Formula  Symmetry  measured  Method  Volume [Å³ per atom]
AlCo₂Dy₂  Immm  -  r²SCAN  18.5
La₃Tl₅  Cmcm  -  r²SCAN  30.2
BaZnGa2Si  Imm2  -  r²SCAN  21.4
As₂BPd₆  P2₁/c  -  r²SCAN  14.9
Zr2CoN  Cmcm  -  r²SCAN  14.4
Br₆CeK₂Rb  P2₁/c  -  r2SCAN+U  39.1
Na2Co2(C2O4)3·2H2O  P21/c  volume 11.28 Å³/atom (293 K, diffraction)  r2SCAN+U+rVV10  10.9
Gd₃OZr  Pm3̄m  -  r²SCAN  23.6
Cu5AgZn2  Amm2  -  r²SCAN  12.7
Ag₃Ba₂Bi₄Zn  P4̄m2  -  r2SCAN+rVV10  28.7
ordered La₂NBr₀.₅Cl₀.₅  P6̄m2  -  r²SCAN  22.7
Ag2TiIn  Fm-3m  -  r²SCAN  18.1
AgBr₅K₂Rb  Cmc2₁  -  r2SCAN+rVV10  32.9
La₃Sn  I4/mmm  La3Sn (Pm-3m): volume 33.65 Å³/atom (diffraction)  r²SCAN  32.2
BS₅Sc₆  C2/m  -  r²SCAN  17.4
CeLaSe₃  Pnma  -  r2SCAN+rVV10  27.5
KO₂Sn  P1̄  -  r²SCAN  17.6
BC₂LaY  I4mm  -  r²SCAN  15.9
Rb3Bi2NpSe6  C2/m  -  r2SCAN+rVV10  31.8
Cd₃NpO₆  R3̄  -  r2SCAN+U  14.4
ZrRhAs  Pnma  -  r²SCAN  16.5
Co₆Hf₅Sc  Immm  -  r²SCAN  15.8
K2Pd2PaS4  C2/m  -  r²SCAN  22.9
At₄Ba₅Si  I4/m  -  r2SCAN+rVV10  44.5